First-principles data

GGA-PBEsol gives the (10-11) surface of AlB2-type ScB2 [P6/mmm] (4.3 Å film) a theoretical band gap of 0.00 eV. As measured, bulk ScB2 (P6/mmm) has a band gap of 0 eV (a metal, no gap). DFT-LDA predicts that tetragonal NiCu4 intermetallic [I4/m, No. 87] has a theoretical band gap of 0.00 eV. In the lab, Cu0.8Ni0.2 (alloy) shows a band gap of 0 eV (metallic, no gap). HSE06 hybrid DFT predicts that CuAg3TiTe4 [I222] has a theoretical band gap of 1.66 eV. rMS-RPBEl gives a sheet of Ge2SeTe a theoretical band gap of 0.59 eV. BLYP gives orthorhombic RuCo2NiRh2Al6 [Pmm2, No. 25] a theoretical band gap of 0.00 eV. r2SCAN meta-GGA gives tetragonal scandium gallium oxide (Sc4Ga2O) [I4/mmm, No. 139] a theoretical band gap of 0.00 eV. MS1 predicts that an isolated sheet of monoclinic gallium(II) sulfide [C2/m, No. 12] (thickness of 3 layers) has a theoretical band gap of 2.47 eV. Experiment gives GaS (beta-GaS, hexagonal layered, P63/mmc) a band gap of 2.44 eV (few layers, 10.3 nm, spectroscopic imaging ellipsometry). HISS gives the (110) face of tetragonal CoAgCu4 intermetallic [P4mm, No. 99] (d_slab = 5.5 Å) a theoretical band gap of 0.00 eV. rev-vdW-DF2 predicts that a (101) surface slab of Pt4Au intermetallic (~10 Å slab cut parallel to {531} of the cubic parent structure, with Pd occupying the outermost Pt sites) has a theoretical band gap of 0.00 eV. HSE06 hybrid DFT predicts that orthorhombic ordered LaHf0.5Zr0.5Pt [Ibam, No. 72] has a theoretical band gap of 0.00 eV. GGA-PBEsol gives the (11-20) face of rhombohedral AgCu3 intermetallic [R-3m, No. 166] (d_slab = 6.6 Å) a theoretical band gap of 0.00 eV. r2SCAN meta-GGA gives the (010) face of orthorhombic Sr2PtZn intermetallic [Amm2, No. 38] (d_slab = 6.7 Å) a theoretical band gap of 0.00 eV. GAM predicts that hexagonal RuRh3 intermetallic [P63/mmc, No. 194] has a theoretical band gap of 0.00 eV. HSE03 predicts that a (110) surface slab of lead hexafluorozirconate (around 9 angstroms thick, outermost fluorine swapped out for hydrogen) has a theoretical band gap of 3.88 eV. r2SCAN meta-GGA predicts that Fr3K2AgP2 [R-3m] has a theoretical band gap of 1.13 eV. GGA-PBEsol predicts that the (010) face of orthorhombic Ca2LaIr intermetallic [Pnma, No. 62] (d_slab = 14.4 Å) has a theoretical band gap of 0.00 eV.